formula; symmetry; case; measured; method; mean atomic volume [Å³ per atom]
La2CuNi2; Immm; -; -; PET-OMat-S (machine-learned potential); 19.8
orthorhombic CuCoWTi; Pmmm; -; -; HSEsol; 12.8
rhombohedral AgCa2LiCl6; R3; -; -; DFT-PBEsol; 23.7
hexagonal perovskite NiBaO3; -; -; volume = 13.20 Å³/atom (diffraction); MACE-MPA-0 (machine-learned potential); 13.7
Ru2CuAl9; P-3m1; -; -; DFT-HSE06; 14.3
β-Ge3N4; P63/m; -3% biaxial strain in the (10-10) plane; -; PET-OMat-S (machine-learned potential); 12.2
orthorhombic Ni4TaHfSi4; Cmmm; at 5 GPa; -; DFT-r2SCAN; 12.7
tetragonal Ag2LiSbS4; I-4; -1% uniaxial strain along [110]; -; SOGGA11; 25.6
orthorhombic Co2MoTi3; Fmm2; -; -; DFT-r2SCAN; 14.2
rhombohedral Ga2In2PAs3; R3m; +2% biaxial strain in the (10-10) plane; -; DFT-r2SCAN; 25.6
tetragonal Ru2NiPt; P4/mmm; -; -; DFT-HSE06; 13.1
tetragonal InAu2Cu; P4/mmm; -; -; DFT-r2SCAN; 17.0
tetragonal Ga4MgAgLa; P4/mmm; -; -; DFT-r2SCAN; 21.3
monoclinic V3NbTa; Cm; -; -; HSE12s; 15.1
tetragonal AlNi2Ge; P4/mmm; -; -; WC; 12.1
Cu2ZnPd; Fm-3m; -; -; rev-vdW-DF2; 13.1